## CdPbS<sub>2</sub> [P-4m2, tetragonal]
DFT (r2SCAN) results
cell volume per atom: 30.1 Å³/atom

## Fe<sub>5</sub>Co<sub>4</sub>Ni [P4/mmm, tetragonal]
DFT-PBEsol results
cell volume per atom: 11.0 Å³/atom

## 2H-tin disulfide [P-3m1, trigonal], at a pressure of 3 GPa
DFT (LDA) results
cell volume per atom: 20.4 Å³/atom

## Al<sub>3</sub>P<sub>2</sub>As [P3m1, trigonal], (0001)-plane biaxial strain: -1.6%
DFT-PBEsol results
cell volume per atom: 20.8 Å³/atom

## Sc3GaC [Pm-3m]
rev-vdW-DF2 results
cell volume per atom: 17.7 Å³/atom

## Y<sub>4</sub>Sb<sub>2</sub>Te<sub>3</sub> [P-43m, cubic], at a pressure of 4 GPa
PET-OMat-S (machine-learned potential) results
cell volume per atom: 36.5 Å³/atom

## Y<sub>2</sub>FeAlO<sub>6</sub> [P4/mmm, tetragonal], at a pressure of 12 GPa
CHGNet 0.3.0 (machine-learned potential) results
cell volume per atom: 10.4 Å³/atom

## copper(II) selenide (CuSe) [Fm-3m, cubic]
r2SCAN+D3(BJ) results
cell volume per atom: 16.3 Å³/atom
expt.: CuSe (P63/mmc): volume 19.31 Å³/atom (diffraction)

## ordered In<sub>0.4</sub>Ga<sub>0.2</sub>Al<sub>0.4</sub>P [R3m, rhombohedral], +1.2% strain applied along the [1-100] axis
GFN1-xTB (tight binding) results
cell volume per atom: 23.5 Å³/atom

## KBiO<sub>2</sub> [R-3m, rhombohedral], at a pressure of 15 GPa
PET-MAD-S 1.6 (machine-learned potential) results
cell volume per atom: 15.0 Å³/atom
expt.: KBiO2 (C2/c) at ambient pressure: volume 18.92 Å³/atom (diffraction)

## FeAg [R-3m, rhombohedral], (10-10)-plane biaxial strain: -0.8%
DFT-PBE results
cell volume per atom: 15.0 Å³/atom

## SnSi4Ge5 [I-4], -1.6% uniaxial strain along [001]
GFN1-xTB (tight binding) results
cell volume per atom: 23.7 Å³/atom